Compound & Space group & Case & observed & Theory & Remark & Result \\
\hline
Ge1 Hg1 Se2 & Pmn2$_{1}$ & - & - & PBE & doubtful: it relaxed to a cell whose proportions differ from the given one's by over 8% & lowest ω$_{opt}$(Γ) (< 0 if imaginary) 26.68 cm-1 \\
C3 Cr1 Mo1 Ta1 & P3m1 & substitutional N impurity at the C site (next to 3 Cr and 3 Mo), +1% biaxial strain in the (0001) plane, 1/12 doping & - & PBE & - & ΔE$_{sub}$ -0.8 eV \\
As1 In4 N1 P2 & P$\bar{4}$2m & - & - & PBEsol & - & D$_{calc}$ 5.459 g/cm3; nearest-neighbor distance averaged over all atoms 2.360 angstrom; a-axis length 5.710 angstrom; c 5.693 angstrom; average nearest-neighbor distance around P (CN = 4) 2.538 angstrom; average nearest-neighbor distance around N (CN = 4) 2.242 angstrom \\
TiGeO4 & Cmmm & (010) surface, 13.0 Å film & - & HSEsol & - & EA 6.1 eV \\
TiNbAl6 & C2/m & neutral Ti-on-Al antisite (next to 8 Al, 3 Nb and 1 Ti), 24-atom cell, from the pure elements & - & r2SCAN & doubtful: it includes the strain energy of another functional's geometry & ΔE$_{f}$ 0.9 eV \\
Ge2 O6 Ti1 & C2 & (0 0 1)-oriented surface, 5.8 Å thick film & - & PBEsol & - & EA 4.7 eV \\
zinc-blende aluminum phosphide & - & (1 1 0)-oriented surface, 11.6 Å thick film & - & PBE & doubtful: it includes the strain energy of another functional's geometry & surface energy 0.9 J/m^2 \\
Al5 Ga1 N6 & P31m & substitutional O impurity at the N site (site 3 of 3), 16.7% O doping & - & r2SCAN & - & a-axis length 5.422 angstrom; c 5.111 angstrom; average nearest-neighbor distance at the 4-coordinate dopant site 1.973 angstrom; volume change per atom 2.687 % \\
B4 Mg1 Sc1 & Immm & - & - & PBE & - & bulk modulus B 170 GPa \\
HfO2 & Pca21 & (100) surface, 10.4 Å film & HfO2 (phase not stated): electron affinity 2.5 eV & PBE & - & EA 3.0 eV \\
ordered Rb$_{0.5}$K$_{0.5}$Re$_{2}$As$_{2}$ & C2/m & - & - & LDA & - & electronic DOS in a window of about ±0.2 eV centered on the Fermi energy 0.508 states/eV per atom \\
Co1 K1 O2 & I$\bar{4}$ & - & - & PBE & - & largest local spin magnetic moment μ$_{spin}$ 2.174 Bohr magnetons \\
Au1 Cu3 Sn4 & P$\bar{3}$m1 & (10$\bar{1}$0)-oriented surface, 7.2 Å thick film & - & PBE & - & calculated bandgap 0.0 eV \\
Nb1 Si8 V2 W1 & Pmmm & substitutional Mn impurity at the vanadium site, 1 out of 4 & - & PBE & - & electronic DOS in a window of about ±0.4 eV centered on the Fermi energy 0.338 states/eV per atom \\
C1 Hf1 N1 Nb1 & P$\bar{6}$m2 & - & - & PBE & - & electronic DOS in a window of about ±0.4 eV centered on the Fermi energy 0.173 states/eV per atom \\
H3 Mn1 Sn1 & Cmcm & nanosheet, 1L & - & LDA & - & electronic DOS in a window of about ±0.2 eV centered on the Fermi energy 0.283 states/eV per atom \\
C2 Cr1 Ti1 & R$\bar{3}$m & - & - & SevenNet-l3i5 (machine-learned potential) & - & C$_{44}$ 147.2 GPa; polycrystalline Poisson's ratio ν (Hill average) 0.287; polycrystalline longitudinal sound velocity 8.658 km s⁻¹; polycrystalline transverse sound velocity 4.729 km s⁻¹; Debye temperature from elastic constants 748.2 K \\
3R-MoSSe & R3m & sheet, 2 layers & MoSSe (P3m1): band gap 1.96 eV (film, 1 layer, 13 K, scanning tunnelling spectroscopy) & PBE & - & calculated bandgap 0.8 eV \\
W4Mo & Fmmm & (010) surface, 6.7 Å film & - & PBEsol & - & nearest-neighbor distance averaged over all atoms 2.664 angstrom; separation of the film's two opposite outermost atomic planes 4.309 angstrom; separation of the closest pair of atoms 2.653 angstrom \\
Al2 Si2 Y1 & P$\bar{3}$m1 & (11$\bar{2}$0)-oriented surface, 10.4 Å thick film & - & PBEsol & - & work function Φ 4.0 eV \\
Ge2 In1 Sc1 Te5 & P3m1 & - & - & r2SCAN+rVV10 & doubtful: it includes the strain energy of another functional's geometry & formation enthalpy -0.5 eV/atom \\
In4GaAlN6 & Cm & (010) surface, 15.3 Å film & - & PBE0@PBE & - & calculated smallest direct gap 2.290 eV \\
bismuth telluride & R$\bar{3}$m & nanosheet, number of layers: 2 & Bi2Te3 (R-3m): electron affinity 5.2 eV & LDA & - & EA 4.7 eV \\
Ag1 Ti3 & Imm2 & - & Ag1 Ti3 (P4/mmm): volume 17.31 Å³/atom (diffraction) & PBE & - & atomic volume 17 Å³ per atom \\
Co7 Ge6 Zr4 & Im$\bar{3}$m & substitutional Ta impurity at the Zr site, 1 out of 8 & - & SCAN & doubtful: it includes the strain energy of another functional's geometry & ΔE$_{sub}$ 1.7 eV \\
nickel monosilicide & - & (001)-oriented slab, ~14 Å thick, outermost Ni replaced by Pt & - & PBE+rVV10L & - & electronic DOS in a window of about ±0.2 eV centered on the Fermi energy 0.330 states/eV per atom \\
C1 N2 Nb2 Ti1 & I4mm & (1 1 0)-oriented surface, 6.6 Å thick film & - & PBE & - & work function Φ 3.1 eV \\
Cl3 Cs2 I3 Pt1 & R3m & (11$\bar{2}$0)-oriented surface, 12.1 Å thick film & - & PBEsol & - & EA 4.6 eV \\
ordered Hf$_{0.25}$Ti$_{0.75}$N & Cmmm & - & - & r2SCAN & - & formation enthalpy -2.0 eV/atom \\
Ag10 P1 S8 Sb1 & Cm & - & - & PW91 & - & calculated max. energy gap near E$_{F}$ 0.827 eV; calculated highest occupied to lowest unoccupied eigenvalue gap 0.827 eV \\
Al3N2As & - & (100) film, about 10 Å thick (on the ordered crystal's own axes) & - & PBE & - & EA 3.8 eV \\
hcp Cu & P63/mmc & - & Cu (cubic, Fm-3m): density 8.93 g/cm³ (298 K) & PBEsol & - & a-axis length 2.516 angstrom; c 4.112 angstrom; D$_{calc}$ 9.363 g/cm3; nearest-neighbor distance averaged over all atoms 2.516 angstrom; separation of the closest pair of atoms 2.516 angstrom \\